First-principles data

When SnAu₂Mg (No. 123) is calculated with PET-OMAD-S (machine-learned potential), the volume is 19.0 Å³ per atom. When SnTiO₄ (No. 141) is calculated with HSE06+BSE, the exciton binding energy (lowest direct state) is 0.743 eV and the 589 nm refractive index with excitonic contributions included is 2.172. We ran DFT (LDA) on HgZn4S5 (I-4) (+1.6% biaxial strain in the (001) plane, other dimensions held) and found that its computed minimum direct band gap is 1.112 eV. When In₃Ti₂La (No. 123) is calculated with rMS-RPBEl, the electronic DOS in a window of about ±0.2 eV centered on the Fermi energy is 0.754 states/eV per atom, the spin polarisation near the Fermi level is 10.69 % and the largest atomic spin magnetic moment is 0.858 μ_B. When Ca3CdO4 (Pm-3m) is calculated with vdW-DF, the reciprocal of the direction-averaged inverse hole effective mass is 0.959 m₀, the arithmetic mean of the Voigt and Reuss shear moduli is 69.19 GPa, the Young's modulus (Voigt–Reuss–Hill average) is 170.6 GPa, the highest Gamma-point phonon wavenumber of the calculated cell is 378.1 1/cm, the formation energy referenced to the Fm3̄m phases of CaO and CdO is -14.92 meV atom⁻¹ and the isotropic Poisson ratio (VRH) is 0.233. We ran r2SCAN+rVV10 on TiNi4 (I4/m) and found that its volume is 11.2 Å³ per atom. When KSiH₃ (No. 11) is calculated with DFT (LDA), the volume is 13.9 Å³ per atom. Experimentally, KSiH3 (Pnma) has a volume of 16.26 Å³/atom (diffraction). When AgAu3Br3I (Cm) is calculated with DFT-r2SCAN, the ρ is 6.643 g/cm^3, the mean nearest-neighbor separation is 2.487 angstrom, the lattice constant a is 8.658 angstrom, the length of lattice vector b is 8.923 angstrom, the unit-cell parameter c is 6.947 angstrom and the ∠(a, c) of the conventional cell is 97.07 degrees. When Rh₅W (No. 189) is calculated with DFT-HSE06, the volume is 13.7 Å³ per atom. When LiSb₃O₄I₂ (No. 38) is calculated with DFT-r2SCAN, the ρ is 5.872 g/cm^3, the mean nearest-neighbor separation is 2.403 angstrom, the lattice constant a is 5.427 angstrom, the length of lattice vector b is 5.447 angstrom, the unit-cell parameter c is 13.20 angstrom and the average distance from the I site to its first coordination shell is 3.762 angstrom. We ran DFT-r2SCAN on Cu₂Ni₃La (No. 191) (-2.4% biaxial strain in the (0001) plane) and found that its electronic DOS in a window of about ±0.2 eV centered on the Fermi energy is 0.553 states/eV per atom, its strain energy is 14.32 meV atom⁻¹ and its average in-plane normal stress (+ tensile, − compressive) is -6.817 GPa. We ran DFT-r2SCAN on La3YO (Pm-3m) and found that its ρ(300 K) is 37.4 uOhm cm. We ran DFT-r2SCAN on Al₄Pd₂Au (No. 65) and found that its ρ(300 K) is 12.8 uOhm cm. When MnBaSO (No. 11) is calculated with DFT-PBEsol, the formation energy is -1.83 eV atom⁻¹. We ran MACE-MPA-0 (machine-learned potential) on Co₄GeSi (No. 123) and found that its formation energy is -0.08 eV atom⁻¹. When Al2NP (Pmn21) (+3% biaxial strain in the (001) plane, other dimensions held) is calculated with DFT-PBEsol, the strain energy is 24.74 meV atom⁻¹ and the average in-plane normal stress (+ tensile, − compressive) is 8.518 GPa.